DFT results

When Hf2Zr3VN6 (P-62m) is calculated with SCAN, the cell volume per atom is 11.4 A^3/atom.
When Heusler Co2MnTi (Fm-3m, #225) is calculated with LDA, the cell volume per atom is 11.4 A^3/atom.
When rhombohedral OPYZn (R-3m, #166) (strained +4.5% in shear between [1-100] and [11-20]) is calculated with r²SCAN, the lowest ω_opt(Γ) (< 0 if imaginary) is 85.71 cm⁻¹.
When trigonal Ga2MnPt3 (P-3m1, #164) is calculated with HSE (remark: not the ground state), the net magnetic moment μ is 0.74 Bohr magnetons per atom.
We ran MACE-MPA-0 (machine-learned potential) on tetragonal AlNi6Ta (P4/mmm, #123) and found that its cell volume per atom is 11.8 A^3/atom.
When trigonal As3GaIn3N (P3m1, #156) is calculated with PET-OMat-S (machine-learned potential) (remark: without LO-TO splitting), the highest phonon wavenumber at q = 0 (without LO–TO splitting) is 468 cm⁻¹.
Measurements on unstrained AuNb3 (Pm-3n) find a volume of 17.73 Å³/atom (diffraction). We ran vdW-DF3-opt2 on A15 AuNb3 (ε_biax = -0.5% in the (110) plane) and found that its cell volume per atom is 17.5 A^3/atom.
We ran r²SCAN on tetragonal CdSe2Sn (P4/mmm, #123) (lattice fixed to that of CdHgSe2) and found that its ⟨dNN⟩ is 2.853 Å and its mean bond length between the Sn site and its 6 nearest neighbours is 2.857 Å.
When HfTaRh6 (P4/mmm) is calculated with BEEF-vdW, the computed band gap Eg is 0.00 eV.
We ran LDA on CaAl2Se4 (Cccm) and found that its computed band gap Eg is 2.69 eV.
When tetragonal AuTiZr (I4mm, #107) is calculated with HSE, the stiffness matrix element C13 is 109.2 GPa, the stiffness matrix element C33 is 194.0 GPa, the stiffness matrix element C44 is 81.56 GPa, the polycrystalline Poisson's ratio ν (Hill average) is 0.301, the vL (polycrystal) is 4.738 km s⁻¹ and the vt (polycrystal) is 2.526 km s⁻¹.
When CsK2Cu3As2 (R-3m) (at 4 GPa) is calculated with WC, the cell volume per atom is 22.4 A^3/atom.
We ran GGA-PBEsol on orthorhombic CoErZn (Imma, #74) and found that its net magnetic moment μ is 0.96 Bohr magnetons per atom.
When trigonal SSe7Si4 (P3m1, #156) is calculated with PET-OMat-S+D3(BJ) (machine-learned potential), the K0 is 49 GPa.
When tetragonal Al5As4Sb (I-4m2, #119) ([001] axis strained uniaxially by -0.5%) is calculated with MS1, the cell volume per atom is 24.4 A^3/atom.
When SnGe4C (I-4m2) is calculated with PBEsol+SOC (remark: doubtful: the average over energy may be far from the value at the Fermi level itself, and can even change the other way), the density of states N(E) averaged over approximately EF ± 0.2 eV is 0.207 states/eV per atom.